delafossite copper aluminum oxide (R-3m, no. 166), gallium incorporated on the copper sublattice, 1 in 7; DD-RSH-CAM; calculated widest DOS gap near the Fermi level EF 2.541 eV; calculated E_LUMO − E_HOMO 2.541 eV
triclinic SrMoN3 (P1, no. 1); PBEsol; calculated widest DOS gap near the Fermi level EF 0.621 eV; calculated E_LUMO − E_HOMO 0.621 eV
tetragonal magnesium indium selenide (P-42m, no. 111), neutral oxygen interstitial, 28-atom cell; HSE06; calculated widest DOS gap near the Fermi level EF 1.987 eV; calculated E_LUMO − E_HOMO 1.987 eV
LiTaCoAl (F-43m), neutral Ta vacancy, 32-atom cell; r2SCAN (remark: doubtful: the moment doesn't fit the electron count, so bands are partly filled on this k-mesh); calculated widest DOS gap near the Fermi level EF 0.795 eV; calculated E_LUMO − E_HOMO 0.000 eV
trigonal Zr3SSe5 (P3m1, no. 156), tin incorporated on the zirconium sublattice (site 1 of 3), 1 in 12; DD-r2SCANH (remark: doubtful); calculated widest DOS gap near the Fermi level EF 0.371 eV; calculated E_LUMO − E_HOMO 0.371 eV
orthorhombic Ag2BiInS4 (Pmn2_1, no. 31); HSE06; calculated widest DOS gap near the Fermi level EF 1.905 eV; calculated E_LUMO − E_HOMO 1.905 eV
triclinic PbCd2Hg2Se5 (P1, no. 1), neutral mercury on the selenium site (next to 3 Cd and 1 Hg), 30-atom cell; GW (G₀W₀@r2SCAN); calculated widest DOS gap near the Fermi level EF 1.480 eV; calculated E_LUMO − E_HOMO 1.480 eV
orthorhombic tantalum pentoxide (Cmmm, no. 65), tin incorporated on the tantalum sublattice, 25% Sn; LAK; calculated widest DOS gap near the Fermi level EF 2.903 eV; calculated E_LUMO − E_HOMO 0.000 eV [measured: undoped Ta2O5 (phase not stated): band gap 4.0 eV (approximate)]
orthorhombic copper zinc silicon selenide (Pmn2_1, no. 31), niobium incorporated on the silicon sublattice, 1 in 4; HSE06; calculated widest DOS gap near the Fermi level EF 1.295 eV; calculated E_LUMO − E_HOMO 1.295 eV; total spin moment per cell 1 μB; largest single-site spin moment (m_max) 0.721 μB [measured: undoped Cu2ZnSiSe4 (wurtz-stannite, Pmn21): band gap 2.2 eV (300 K, indirect)]
PtS4F (P-1), Cl substituting for F, 1 in 4; GW (G₀W₀@r2SCAN); calculated widest DOS gap near the Fermi level EF 2.790 eV; calculated E_LUMO − E_HOMO 2.790 eV
AuCoF6, Ni substituting for Co in a sheet, 1 in 4; HSE06; calculated widest DOS gap near the Fermi level EF 3.285 eV; calculated E_LUMO − E_HOMO 3.285 eV; largest single-site spin moment (m_max) 3.137 μB
ilmenite CdSnO3 (R-3); r2SCAN-L; calculated widest DOS gap near the Fermi level EF 1.361 eV; calculated E_LUMO − E_HOMO 1.361 eV [measured: band gap 3.07 eV (ilmenite)]
PtTeCl2, neutral tellurium on the platinum site in a sheet, 32-atom cell; HSE06; calculated widest DOS gap near the Fermi level EF 2.372 eV; calculated E_LUMO − E_HOMO 2.372 eV
monoclinic arsenic triselenide (C2/m, no. 12), titanium incorporated on the arsenic sublattice (6-fold site), 8.33% Ti; LMBJ; calculated widest DOS gap near the Fermi level EF 0.691 eV [measured: undoped As2Se3 (amorphous): optical gap 1.8 eV (approximate)]
rhombohedral YTl2InBr6 (R3, no. 146), cadmium incorporated on the indium sublattice, 1 in 4; DD-r2SCANH (remark: doubtful); calculated widest DOS gap near the Fermi level EF 1.863 eV
orthorhombic Cu2CdGeS2Te2 (Fmm2, no. 42); r2SCAN; calculated widest DOS gap near the Fermi level EF 0.233 eV; calculated E_LUMO − E_HOMO 0.233 eV
tetragonal Ag2InAlTe4 (I-4, no. 82), cadmium incorporated on the indium sublattice, 1 in 5; PBEsol; calculated widest DOS gap near the Fermi level EF 0.613 eV; calculated E_LUMO − E_HOMO 0.000 eV
rhombohedral Y3ScO6 (R-3, no. 148), bismuth incorporated on the yttrium sublattice, 1 in 12; HISS; calculated widest DOS gap near the Fermi level EF 5.568 eV; calculated E_LUMO − E_HOMO 5.568 eV
Ba2ZrS2Te2 (I4/mmm), neutral Te interstitial, 35-atom cell; HSE06; calculated widest DOS gap near the Fermi level EF 0.801 eV; calculated E_LUMO − E_HOMO 0.801 eV
hexagonal YGaO3 (P6_3cm, no. 185); rev-vdW-DF2; calculated widest DOS gap near the Fermi level EF 3.059 eV; calculated E_LUMO − E_HOMO 3.059 eV
rhombohedral Ca2AsI (R-3m, no. 166), neutral missing calcium atom, 28-atom cell; DD-r2SCANH; calculated widest DOS gap near the Fermi level EF 1.502 eV; calculated E_LUMO − E_HOMO 1.202 eV; total spin moment per cell 2 μB; largest single-site spin moment (m_max) 0.402 μB
CuInTe2 (I-42d), Ni substituting for Cu, 1 in 10; revPBE0; calculated widest DOS gap near the Fermi level EF 1.684 eV; calculated E_LUMO − E_HOMO 1.684 eV; total spin moment per cell 1 μB; largest single-site spin moment (m_max) 0.962 μB [measured: undoped CuInTe2 (I-42d): band gap 0.93 eV (polycrystal, 295 K, diffuse reflectance)]
rhombohedral GST-427 (R-3m, no. 166); HSE06; calculated widest DOS gap near the Fermi level EF 0.616 eV; calculated E_LUMO − E_HOMO 0.616 eV
spinel manganese dioxide; PBEsol (remark: not the ground state); calculated widest DOS gap near the Fermi level EF 0.324 eV; calculated E_LUMO − E_HOMO 0.324 eV [measured: MnO2 (P42/mnm): band gap 0.26 eV (powder)]